Simulation summary

When B2 FeRh (space group Pm-3m) is calculated with LDA, the elastic Debye temperature is 392.1 K.
When In$_7$P$_2$As$_3$Sb$_2$ (space group Cm) is calculated with PET-OMat-S (machine-learned potential), the bulk modulus is 46 GPa.
We ran vdW-DF-cx on rhombohedral perovskite potassium metaniobate and found that its bulk modulus is 136 GPa. Experimentally, KNbO3 (orthorhombic, Amm2) has a bulk modulus of 143 GPa (300 K, isothermal, Murnaghan fit up to 12 GPa, X-ray diffraction under pressure).
When V$_2$LiNaSe$_3$S (space group C2/m) is calculated with evGW0@r2SCAN, the calculated smallest direct gap is 1.075 eV.
We ran PBEsol on Ga$_3$Y$_2$ (space group Cmcm) (remark: without LO-TO splitting) and found that its highest zone-center phonon frequency is 282 cm-1.
When L12 Ru$_3$Nb is calculated with r²SCAN, the density of states within about 0.2 eV of the Fermi level is 1.070 states/eV per atom and the mean Fermi velocity is 5.024 10⁵ m/s.
When TaZr$_3$C$_2$ (space group P-3m1) is calculated with OFR2, the formation energy is -0.68 eV/atom.
We ran r²SCAN on CdHgSeTe (space group Pmm2) (+1% biaxial strain in the (010) plane) and found that its lattice constant a is 4.560 Å, its lattice constant b is 4.476 Å, its lattice constant c is 6.393 Å, its density is 6.611 g/cm³, its mean distance to the nearest neighbour is 2.732 Å and its shortest distance from Hg to its first shell of neighbours is 2.731 Å.
When β-NaFeO2-type magnesium silicon nitride (external pressure of 4 GPa) is calculated with MN15, the calculated smallest direct gap is 7.939 eV and the median energy of the optical transitions is 12.80 eV. Experiment gives MgSiN2 (Pna21) a smallest direct gap of 6.35 eV (film, optical transmittance).
When In₂AlGaP₂As₂ (space group P1) is calculated with rMS-RPBEl (remark: doubtful: it includes the strain energy of another functional's geometry), the formation energy is -0.32 eV/atom.
We ran PET-OMat-S (machine-learned potential) on AuRuTi$_4$ (space group P4/mmm) and found that its bulk modulus is 139 GPa.
When Eu2AuGe (space group Fm-3m) (+1.5% shear strain between [001] and [110]) is calculated with LDA (VWN), the density of states within about 0.2 eV of the Fermi level is 2.905 states/eV per atom, the mean Fermi velocity is 0.930 10⁵ m/s, the spin polarisation near the Fermi level is 82.65 % and the largest spin moment on one atom is 6.646 μB.
When Ir8Ni3 (space group C2/m) (-0.75% uniaxial strain along [001]) is calculated with PBEsol, the volume is 13.1 Å³/atom.
We ran BEEF-vdW on Mn2FeCo4Ni5 (space group Pmm2) (remark: doubtful: it includes the strain energy of another functional's geometry) and found that its formation energy is 0.00 eV/atom.
We ran PBEsol on AgCu$_3$Zr$_2$Ge$_4$ (space group C222) and found that its density of states within about 0.2 eV of the Fermi level is 0.339 states/eV per atom.
We ran HSE06 on Ni$_9$YLa$_2$ (space group R-3m) (shear strain of +3.38% between the [0001] and [1-100] directions) and found that its calculated band gap is 0.00 eV.
We ran HSE06 on Rb2PdHg2Cl8 (space group C2/m) and found that its mean electron effective mass is 1.72 m_e.
We ran PBEsol+DMFT on TiW2CrN2 (space group P4mm) and found that its largest lasting moment of a d shell in the paramagnet is 0.037 μB, its largest instantaneous moment of a d shell is 1.797 μB and its mass enhancement of the quasiparticles is 1.076.
When CuZnMg$_5$Ca (space group C2) is calculated with HSE06, the density of states within about 0.4 eV of the Fermi level is 0.389 states/eV per atom.
We ran vdW-DF2 on InMnHf$_2$ (space group P4/mmm) and found that its bulk modulus is 94 GPa.
We ran r²SCAN on antiperovskite SnBa$_3$O (space group Pm-3m) (external pressure of 4 GPa) and found that its lattice constant a is 5.319 Å, its density is 6.033 g/cm³, its mean distance to the nearest neighbour is 2.880 Å, its shortest distance from Sn to its first shell of neighbours is 3.761 Å, its longest distance from Sn to its first shell of neighbours is 3.761 Å and its change in volume is -7.888 %. As measured, SnBa3O (antiperovskite, Pm-3m) at ambient pressure has a = 5.448 Å.
When Mo3InO9 (space group P6mm) is calculated with r²SCAN, the formation energy is -2.00 eV/atom.
When Ga$_4$GeO$_4$ (space group Cmc2$_1$) is calculated with r2SCAN0, the calculated band gap is 3.81 eV.
We ran r²SCAN on Pt$_3$NiO$_8$ (space group P-3m1) ((0001)-plane biaxial strain: +0.75%) and found that its calculated band gap is 0.81 eV.